Computed values

[r²SCAN+rVV10] Sn₆In₄Zn₂Ba₇Br₂ [R3m]: volume per atom = 34.2 Å3/atom
[r2SCAN] Mg₁₁PbTe₁₂ [P3m1]: volume per atom = 34.8 Å3/atom
[r²SCAN+rVV10] SnHgAg₂Te₄ [P4̄2m]: volume per atom = 33.3 Å3/atom
[r2SCAN] RhSbSe [P213]: volume per atom = 20.1 Å3/atom
[r2SCAN] Lu₃SiC [Cmcm]: volume per atom = 19.9 Å3/atom
[r2SCAN] Al₂Ag [Fm3̄m]: volume per atom = 18.4 Å3/atom
[r2SCAN] Mg₂CuLiTe₃ [Cmcm]: volume per atom = 29.9 Å3/atom
[r²SCAN+rVV10] BaCd2ZnTe4 [I-42m]: volume per atom = 32.6 Å3/atom
[r²SCAN+rVV10] TiLi₃NaTeSe₃ [P2₁]: volume per atom = 24.0 Å3/atom
[HSE06] BeCu₂SiTeSe₃ [Pc]: volume per atom = 21.2 Å3/atom
[r2SCAN] Ca₂Fe₂O₅ (dicalcium ferrite) [Ima2]: volume per atom = 12.3 Å3/atom; vs experimental value: Ca2Fe2O5 (Pnma): volume 12.40 Å³/atom (diffraction)
[r2SCAN] SnCuK₃Si₃ [Pmn2₁]: volume per atom = 30.4 Å3/atom
[r²SCAN+rVV10] Hf3TeSe5 [P31m]: volume per atom = 26.4 Å3/atom
[r²SCAN+U] MoAl₃O₆ [R32]: volume per atom = 9.3 Å3/atom
[HSE06] Mg₂PI [Pna2₁]: volume per atom = 30.3 Å3/atom
[r2SCAN] HgHf₂ [P6₃/mmc]: volume per atom = 22.1 Å3/atom